## cubic zinc sulfide
DFT (PBEsol) results
calculated band gap: 2.09 eV
measured: band gap 3.6 eV (sphalerite)

## rock-salt strontium sulfide (space group Fm-3m, No. 225), +1% [001] uniaxial strain, lateral dimensions fixed
HSE06@PBE results
calculated band gap: 3.49 eV
measured: unstrained SrS (Fm-3m): band gap 4.1 eV

## cubic potassium antimonide
GW (G₀W₀@PBEsol) results
calculated band gap: 1.50 eV
measured: band gap 1.4 eV (cubic, p-type)

## TiHf2C3 (space group Immm, No. 71)
WC results
calculated band gap: 0.00 eV

## FeAs2 (space group Pnnm), at 20 GPa
GW (G₀W₀@PBEsol) results
calculated band gap: 0.53 eV
measured: FeAs2 (marcasite/loellingite type, Pnnm) at ambient pressure: band gap 0.2 eV (300 to 550 K, thermal gap, from slope Eg/2kT, resistivity vs temperature)

## Mg2YB6 (space group R-3m, No. 166)
DFT-LDA results
calculated band gap: 0.00 eV

## molybdenum phosphide (space group I4_1md, No. 109)
WC results
calculated band gap: 0.00 eV
measured: MoP (P-6m2): band gap 0 eV (a metal, no gap)

## cubic gallium phosphide
DFT-LDA results
calculated band gap: 1.44 eV
measured: band gap 2.26 eV (300 K)